Calculated properties

1. CaLa₂SnO (P4/mmm), neutral Ca vacancy defect, 30-atom supercell, elemental reference states: r²SCAN formation energy -0.11 eV
2. YNiAu (P2₁/c), In substitutional on Au, 1 of 8 replaced: PET-OMAD-S (machine-learned potential) substitution energy 0.45 eV
3. LaRhPdP₂, (100) thin film, ~8 Å thick, indexed on the ordered crystal's axes, outermost La replaced by Y: LDA+U density of states within about 0.2 eV of the Fermi level 0.621 states/eV per atom
4. Ag₄BiSb (F4̄3m), neutral Ag antisite on the Sb site, 48-atom supercell, elemental reference states: PBEsol (remark: doubtful) formation energy -0.20 eV
5. ZrSnS₂Te₂ (Pm), 2D sheet, 5-layer: r²SCAN+D3(BJ) (remark: doubtful) cleavage energy 0.38 J/m²
6. Cs2RbAsF6 (Fm-3m), (110) surface, 10.0 Å film: HSE06 surface energy 0.22 J/m²
7. AuInTe2 (Pccm), sheet, 4 layers: LDA ionization potential 5.34 eV
8. TaV₂SnS₈ (P2/m), Al substitutional on vanadium (site 2 of 2), 1 of 4 replaced: r²SCAN+D3(BJ) lattice constant a 6.082 Å, lattice constant b 3.461 Å, lattice constant c 11.47 Å, mean distance from the doped site to its 6 nearest neighbours 2.427 Å, change in volume per atom 1.229 %
9. BaPdBiSb (Cmcm): PET-OMat-S (machine-learned potential) (remark: without LO-TO splitting) highest zone-center phonon frequency 173 cm⁻¹
10. InGaAl₂N₄ (I4̄), neutral In antisite on the Ga site, 32-atom supercell, elemental reference states: r²SCAN formation energy 1.31 eV
11. PbFe₂HfO₆ (Pmn2₁): PBEsol (remark: not the ground state) theoretical band gap 0.00 eV
12. post-perovskite NaCoF₃(110) slab, 5.7 Å thin film: HSE06 ionization potential 6.62 eV
13. BaZnSn2 (Cmcm): HSE06 (remark: doubtful: it includes the strain energy of another functional's geometry) formation energy -0.51 eV per atom
14. tetragonal strontium titanate (I4/mcm), In substitutional on Sr, 1 of 8 replaced: DD-r²SCANH (remark: doubtful: the cell's symmetry or starting geometry may have kept it from a lower structure) theoretical widest gap near the Fermi level 3.666 eV, theoretical gap between filled and empty levels 0.000 eV, net spin moment of the cell 0.250 μB, largest spin moment on one atom 0.028 μB [lab value: SrTiO3 (perovskite, I4/mcm): band gap = 3.25 eV (single crystal, 8 K, time-gated photoluminescence)]
15. La2NbO5 (I4/m), Ta substituting for Nb, 1 in 4: HSE06 lattice constant a 8.968 Å, lattice constant c 6.179 Å, mean distance from the doped site to its 4 nearest neighbours 1.924 Å, change in volume per atom 0.105 %
16. Au₂ZnSiSe₄ (Pmn2₁): r²SCAN (remark: doubtful) hole mass (harmonic mean over directions) 0.658 m_e
17. MgRuO₄, (001) thin film, thickness ≈ 10 Å, indices referred to the ordered cell: PBEsol lattice constant a 4.521 Å, lattice constant b 5.607 Å, mean distance to the nearest neighbour 1.850 Å, height between the outermost atoms 9.293 Å
18. Mo₂CoNi(100) slab (I4/mmm), 7.4 Å thin film: LDA density of states within about 0.2 eV of the Fermi level 1.113 states/eV per atom, spin polarisation near the Fermi level -2.45 %, largest spin moment on one atom 0.401 μB
19. Sc₄Ru₃Pd (P4/mmm), neutral Ru vacancy defect (site 2 of 3), calculated in a cell of 32 atoms: LDA density of states within about 0.4 eV of the Fermi level 0.513 states/eV per atom
20. WB2 (R-3m): OFR2 density of states within about 0.4 eV of the Fermi level 0.277 states/eV per atom
21. Pb5S4Se (I4/m), (001) surface, 11.9 Å film: HSE06 theoretical smallest direct gap 2.199 eV
22. CaLaZnIn (F4̄3m), Cd substitutional on In, 1 of 8 replaced: r²SCAN substitution energy 0.47 eV
23. InAl2P2As (Cm), (010) surface, 4.0 Å film: HSE06 ionization potential 6.21 eV
24. Zr10AlSnSb4 (C2), neutral Sb interstitial, 32-atom cell, from the pure elements: LDA (remark: doubtful: it includes the strain energy of another functional's geometry) formation energy 1.97 eV